According to DFT (PBE), ScTiSO6 (P312) has a density of states within about 0.2 eV of the Fermi level of 0.417 states/eV per atom. According to HSEsol, Ge2SbScTe5 (P3m1) has a calculated band gap of 0.63 eV. According to DFT (PBEsol), double perovskite Ba2MgWO6 (Fm-3m) (-0.8% (001) biaxial strain) has a static permittivity of 20.8. Measurements on unstrained Ba2MgWO6 (complex perovskite, Fm-3m) find a static permittivity of 19 (at microwave frequency). According to PET-OMat-S (machine-learned potential), hexagonal close-packed Ag (-1.5% (0001) biaxial strain) has an energy relative to the unstrained cell of 3.425 meV/atom and a mean in-plane stress, positive in tension of -2.303 GPa. According to DFT-LDA, a 2D sheet of HgSnS2 (remark: doubtful) has an electron affinity of 4.66 eV. At the SCAN level, ZrWN2 (R-3m) shows a density of states within about 0.2 eV of the Fermi level of 0.450 states/eV per atom and a mean Fermi velocity of 6.102 10⁵ m/s. At the PBE+D3(BJ) level, AlB7N6P2 (Pm) (under 1 GPa) shows a volume of 11.3 Å³ per atom. At the DFT (r2SCAN) level, ScGaAl2N4 (Pm) (remark: doubtful) shows a hole mass (harmonic mean over directions) of 1.555 m_e. According to PBE+D3(BJ), GaSe (P-6m2) has a volume of 24.4 Å³ per atom. In the lab, it shows a volume of 24.14 Å³/atom (diffraction). At the PBEsol+D3(BJ) level, BaH2 (Pnma) shows a hole mass (harmonic mean over directions) of 1.066 m_e. According to MACE-MPA-0 (machine-learned potential), InGaAsP (Pmm2) has an energy of formation of -0.29 eV per atom. At the DFT (r2SCAN) level, Sr2AlNbO6 (P4/mmm) (remark: doubtful: it includes the strain energy of another functional's geometry) shows an energy of formation of -3.29 eV per atom. At the DFT-LDA level, HfSnCl8 (P2) (remark: doubtful: it includes the strain energy of another functional's geometry) shows an energy of formation of -1.56 eV per atom. According to DFT-LDA, MgScGaO4 (Imma) (remark: doubtful) has a hole mass (harmonic mean over directions) of 1.155 m_e. According to PET-OMat-S (machine-learned potential), Re3MoO12 (P4/mmm) has a bulk modulus of 225 GPa. At the DFT-LDA level, YSi2NbO8 (I-4) shows a calculated band gap of 2.80 eV. According to DFT (PBE), Sc2YAl3N6 (C2/m) has a hole mass (harmonic mean over directions) of 0.297 m_e. According to DFT (PBE), SbGa3Al2N6 (Cm) has a hole mass (harmonic mean over directions) of 0.794 m_e. According to DFT (r2SCAN), Pb2Hg2Se3Te (Pm) has a calculated smallest direct gap of 0.979 eV. At the DFT (PBEsol) level, SnZn3O4 (P3m1) shows a density of 5.945 g/cm³, a mean distance to the nearest neighbour of 2.008 Å, a lattice constant a of 3.278 Å, a lattice constant c of 11.37 Å and a mean distance from the Sn site to its 4 nearest neighbours of 2.316 Å. At the AM05 level, Sn3Si4Ge7 (R3m) (14% unlike-species pairs, R3m ordering) shows a calculated band gap of 0.00 eV. At the LDA (VWN) level, Fe2PBr (P4mm) (treated as non-magnetic) (remark: doubtful: it includes the strain energy of another functional's geometry) shows an energy relative to the ferromagnetic start of -151.5 meV per Fe atom. At the DFT (PBEsol) level, tetragonal HfO2 (under biaxial strain of -3.6% in the (001) plane, other dimensions fixed) shows a mean distance to the nearest neighbour of 2.046 Å, a shortest distance from O to its first shell of neighbours of 2.046 Å and a longest distance from O to its first shell of neighbours of 2.571 Å. According to revTPSS, HfGeO4 (P-4m2) (under 3 GPa) has a mean electron mass of 0.24 electron masses. At the DFT (PBE) level, In2ClBr (R-3m) (remark: doubtful) shows a mean electron mass of 0.25 electron masses. At the DFT (PBE) level, Al2PSb (P3m1) (under 3 GPa) (remark: without LO-TO splitting) shows a top optical phonon of 425 cm⁻¹. According to PBE+D3(BJ), SnTeSeO8 (P3m1) has a mean electron mass of 0.35 electron masses. At the DFT (r2SCAN) level, CaPd2As2 (I4/mmm) shows a volume of 19.0 Å³ per atom. According to revPBE, Heusler Ni2VSn (Fm-3m) has a density of states within about 0.2 eV of the Fermi level of 1.304 states/eV per atom, a mean Fermi velocity of 1.901 10⁵ m/s, a spin polarisation near the Fermi level of 44.70 % and a largest spin moment on one atom of 1.138 μB. At the DFT (r2SCAN) level, Ge2CO6 (C2) shows a mean electron mass of 0.52 electron masses. At the DFT-LDA level, matlockite (PbFCl) (P4/nmm) shows a lowest optical phonon at the zone centre (negative if imaginary) of 57.24 cm⁻¹. At the DFT (PBEsol) level, MnFePd2 (I-4m2) (remark: not the ground state) shows a density of states within about 0.2 eV of the Fermi level of 0.738 states/eV per atom, a mean Fermi velocity of 3.255 10⁵ m/s, a spin polarisation near the Fermi level of -57.92 % and a largest spin moment on one atom of 3.666 μB.